We ran DFT-r2SCAN on Sn (space group Pbam, #55) (remark: without LO-TO splitting) and found that its highest optical phonon frequency at Γ is 199 1/cm. Experiment gives Sn (beta-Sn, body-centred tetragonal, I41/amd) a highest zone-centre phonon of 125.1 cm⁻¹ (300 K, Raman scattering).

We ran DFT-r2SCAN on Mg2LaZn2 (space group I4/mmm) (-1% biaxial strain in the (110) plane) (remark: without LO-TO splitting) and found that its highest optical phonon frequency at Γ is 275 1/cm.

When In2Ga2SbAs3 (space group P3m1, #156) is calculated with DFT-r2SCAN (remark: without LO-TO splitting), the highest optical phonon frequency at Γ is 256 1/cm.

We ran PET-OMAD-S (machine-learned potential) on ScC2 (space group P6/mmm) (remark: doubtful: it relaxed to a cell whose proportions differ from the given one's by over 8%; without LO-TO splitting) and found that its highest optical phonon frequency at Γ is 724 1/cm.

We ran PET-OMAD-S (machine-learned potential) on Ge2MgS2Te (space group P3m1, #156) (remark: without LO-TO splitting) and found that its highest optical phonon frequency at Γ is 273 1/cm.

When TaSi4C5 (space group Cm, #8) is calculated with DFT-PBEsol (remark: without LO-TO splitting), the highest optical phonon frequency at Γ is 1040 1/cm.

We ran DFT-r2SCAN on rock-salt ZnTe (space group Fm-3m, #225) (remark: without LO-TO splitting) and found that its highest optical phonon frequency at Γ is 55 1/cm. Measurements on ZnTe (zinc blende, F-43m) find a highest zone-centre phonon of 177 cm⁻¹ (single crystal, 300 K, off-resonance Raman).

When Mo3Sn (space group P4/mmm, #123) is calculated with N12 (remark: without LO-TO splitting), the highest optical phonon frequency at Γ is 247 1/cm.

We ran SevenNet-l3i5 (machine-learned potential) on W2InGaO8 (space group Imm2) (remark: without LO-TO splitting) and found that its highest optical phonon frequency at Γ is 778 1/cm.

When Cd2PdCuP2 (space group P-6m2, #187) is calculated with MACE-MPA-0 (machine-learned potential) (remark: without LO-TO splitting), the highest optical phonon frequency at Γ is 263 1/cm.

When CsMg4P2As (space group P4/mmm, #123) is calculated with DFT-PBEsol (remark: without LO-TO splitting), the highest optical phonon frequency at Γ is 346 1/cm.

When ordered Hf0.2Zr0.8 (space group Immm, #71) (-1% biaxial strain parallel to (010)) is calculated with DFT-r2SCAN (remark: without LO-TO splitting), the highest optical phonon frequency at Γ is 170 1/cm.